Simulation summary

zinc-blende HgSe [F-43m, #216] / PET-OMat-S (machine-learned potential) / mean atomic volume: 30.8 Å³ per atom; vs lab value: volume 28.07 Å³/atom (diffraction)
Fe2Si [P-3m1, #164], Nb replacing Fe (Nb_{Fe}) (next to 2 Fe and 6 Si), 1 out of 24 / PET-OMat-S (machine-learned potential) / substitution energy: 1.45 eV
NaRhF6 [Fm-3m, #225] / r2SCAN+rVV10 / calculated bandgap energy: 0.00 eV
WO3 [P4/nmm] / r²SCAN (remark: doubtful) / cell length c: 3.950 angstrom / ⟨dNN⟩: 1.829 angstrom / mean O NN distance: 1.853 angstrom; vs lab value: a = 5.25, c = 3.915 Å (α (tetragonal), phase stable 720 to 900 C)
RuSn2 [I4/mcm, #140] / r²SCAN / B0: 133 GPa
Sb4Te3 [R-3m, #166], Se replacing Te (Se_{Te}) (3-fold site), 1 out of 12 / vdW-DF-cx (remark: doubtful: it includes the strain energy of another functional's geometry) / substitution energy: -0.14 eV
Ni7Ge2Si [I4/mmm, #139], (100) surface plane, thickness t = 3.6 Å / HSE / N(E) within ~0.2 eV of EF: 0.519 states/eV per atom
Ta2NbWS8 [P3m1, #156], neutral vacancy on the W sublattice (V_{W}), 48-atom host supercell / rVV10 / N(E) within ~0.4 eV of EF: 0.671 states/eV per atom
Ti3Te [Pm-3m], (111) surface, 11.8 Å film / HSE / calculated bandgap energy: 0.00 eV
NiCu3 [P4/mmm, #123], (110) surface plane, thickness t = 3.5 Å / DFT-LDA / spin polarization near the Fermi level: -47.65 % / maximum spin magnetic moment on a single atom: 0.298 μB
MgZn3Sn2O8 [Imm2, #44], neutral vacancy on the O sublattice (V_{O}) (next to 1 Sn and 3 Zn), relative to the pure elements, supercell of 28 atoms / r2SCAN+D3(BJ) / formation energy E_f: 4.45 eV
InGa3N2Sb2 [C2, #5] / DFT-LDA / N(E) within ~0.4 eV of EF: 0.171 states/eV per atom
WMoGe2Si2 [P4/mmm, #123], (110) surface plane, thickness t = 6.9 Å / r2SCAN+SOC (remark: doubtful: it includes the strain energy of another functional's geometry) / surface formation energy: 2.07 J m⁻²
In2Al5GeSb6 [P1, #1], well-separated dopants / WC / calculated energy gap between occupied and unoccupied states: 0.000 eV
BaMg2Ag2Ga2 [R-3m, #166], (11-20) surface plane, thickness t = 11.3 Å / HSE / workfunction: 3.66 eV
In3As2Sb [Cmc21] / r²SCAN / calculated energy gap between occupied and unoccupied states: 0.000 eV